First-principles data

C4CdHgN4S4 (space group I-4), +1.5% axial strain in the [100] direction / r2SCAN (remark: doubtful: two programs disagree under PBEsol) / length of lattice vector c 4.206 Å; vs experiment: unstrained C4CdHgN4S4 (tetragonal, I-4): c = 4.218 Å
AlCu2Ir (space group F-43m) / vdW-DF-C09 (remark: without LO-TO splitting) / ω_max(Γ) 340 cm^-1
delafossite AgInO2 (space group R-3m) / HSEsol / lowest q = 0 optical phonon frequency ν_opt (minus sign if imaginary) 84.36 cm^-1
B5N2P2As (space group Imm2) / HSE06 / calculated energy band gap 1.65 eV
Heusler AlCo2Nb / r2SCAN+rVV10 / density of electronic states g(E) within roughly 0.2 eV on either side of the Fermi level 0.210 states/eV per atom / average band velocity magnitude at E_F 4.544 10⁵ m/s / spin polarization ratio near the Fermi energy 99.98 % / highest spin moment of any atom 1.182 μ_B; vs experiment: ordered moment 0.67 μB (for Co)
B4CdMg (space group Pmmm) / MACE-MPA-0 (machine-learned potential) / volume 10.3 Å³ per atom
Pd3Pt (space group P-6m2) / SCAN / volume 14.8 Å³ per atom
LaSTeTl (space group R3m) / r2SCAN (remark: without LO-TO splitting) / ω_max(Γ) 190 cm^-1
CuBS2 (space group I-42d) / LDA / formation energy -0.51 eV/atom
Cs4Pt2S2SeTe (space group Cm) / LDA (remark: doubtful) / m_e* 0.94 m_0
Cu4HfW (space group F-43m) / PET-OMat-S (machine-learned potential) (remark: without LO-TO splitting) / ω_max(Γ) 333 cm^-1
Al2MgSSe3 (space group Cm) / r2SCAN / calculated energy band gap 2.63 eV
Li5PS (space group P4/mmm), -0.8% uniaxial strain along [001] / DSH / calculated minimum direct band gap 3.387 eV
Bi2CdSr2 (space group Cmc21) / vdW-DF-cx / formation energy -0.74 eV/atom
AsCdGePSn (space group P1) / PET-OMAD-S (machine-learned potential) / volume 23.5 Å³ per atom
As2In4NP (space group R3m), +1% axial strain in the [1-100] direction / r2SCAN / volume 24.5 Å³ per atom
Cu2LaO4Y (space group P-3m1) / r2SCAN (remark: without LO-TO splitting) / ω_max(Γ) 720 cm^-1
stannite-type Cu2GeS4Zn, -1.5% (001) biaxial strain / LDA / total energy per atom referenced to zero strain 2.811 meV/atom / mean in-plane stress σ_∥ (positive = tensile) -1.717 GPa
PtSi2 (space group Pnnm) / MACE-MPA-0 (machine-learned potential) / lowest q = 0 optical phonon frequency ν_opt (minus sign if imaginary) 94.93 cm^-1
Co3Hf2In3Ir3Lu (space group Imm2) / r2SCAN (remark: not the ground state) / average nearest-neighbor distance around Hf (CN = 8) 2.752 Å
BeSTeZn (space group R3m), -0.8% axial strain in the [0001] direction / PET-OMAD-S (machine-learned potential) / total energy per atom referenced to zero strain 0.494 meV/atom / uniaxial stress (+ tensile, − compressive) -0.949 GPa
Al2Co3Cu (space group P4mm) / MACE-MPA-0 (machine-learned potential) (remark: without LO-TO splitting) / ω_max(Γ) 292 cm^-1
Ti2W (space group I4/mmm), -3% (001) biaxial strain / HISS / lowest q = 0 optical phonon frequency ν_opt (minus sign if imaginary) 193.5 cm^-1
FeMo3V4 (space group Fmmm) / PBEsol / θ_D from the mean sound velocity 468.9 K